DFT results

| Formula | Symmetry | Case | Theory | Result | experiment |
|---|---|---|---|---|---|
| Fe14CoGa | Cmmm | - | PET-OMat-S (machine-learned potential) | lowest optical phonon at the zone centre (negative if imaginary) 91.58 cm⁻¹ | - |
| Sc4Ir3 | R-3m | - | PET-OMat-S (machine-learned potential) | bulk modulus 127 GPa | - |
| CrMoCN | P3m1 | -1% biaxial strain in the (0001) plane | SevenNet-l3i5 (machine-learned potential) | volume 9.6 Å³/atom | - |
| ordered In0.6Al0.4P0.6Sb0.4 | Imm2 | - | DFT-r2SCAN | onset of strong absorption (10 per μm) 2.298 eV; reflectance at 589 nm 34.03 %; refractive index at 589 nm 3.767; extinction coefficient at 589 nm 0.342; refractive index at 193 nm 1.182; extinction coefficient at 193 nm 2.357 | - |
| Ti2TaC | P63/mmc | at 10 GPa | AM05 | density of states within about 0.2 eV of the Fermi level 0.885 states/eV per atom | - |
| Hf6CoSe2 | P-62m | - | PET-OMat-S (machine-learned potential) | volume 18.9 Å³/atom | - |
| NbV5C3 | P31m | - | PET-OMAD-S (machine-learned potential) | shear modulus (Hill average) 85.58 GPa; Young's modulus (Hill average) 226.2 GPa; elastic constant C11 407.9 GPa; elastic constant C12 114.3 GPa; elastic constant C13 115.9 GPa; elastic constant C33 390.0 GPa | - |
| ZrSn2S4Se2 | C2/m | +3% biaxial strain in the (001) plane, other dimensions held | HLE17 | computed band gap 0.63 eV | - |
| ordered Ba0.5Sr0.5MgIn3 | C222 | - | TM | density of states within about 0.2 eV of the Fermi level 0.299 states/eV per atom | - |
| Ni5PdGe3 | Amm2 | - | PBEsol+DMFT | largest lasting moment of a d shell in the paramagnet 0.034 μB; largest instantaneous moment of a d shell 0.978 μB; mass enhancement of the quasiparticles 1.237 | - |
| C4H20Cl6Ir2O6 | P-1 | -3% uniaxial strain along [100] | HSE12 | computed smallest direct gap 4.279 eV | - |
| AgNi2AlTe4 | I-42m | on the lattice of AgZn2AlTe4 | PBEsol+DMFT | computed band gap 0.00 eV | - |
| silver hexafluorotitanate | P-31m | - | DFT-PBEsol | computed smallest direct gap 2.482 eV | - |
| Ga2S2Te | I41md | +0.5% uniaxial strain along [100] | DFT-HSE06 | computed smallest direct gap 3.204 eV | - |
| tantalum(V) fluoride | P4/n | - | PET-MAD-S 1.6+D3(BJ) (machine-learned potential) | volume 13.6 Å³/atom | TaF5 (C2/m): volume 14.23 Å³/atom (diffraction) |
| Mg3RuPd2InPb2 | Amm2 | - | PET-MAD-S 1.6 (machine-learned potential) | lowest optical phonon at the zone centre (negative if imaginary) 60.89 cm⁻¹ | - |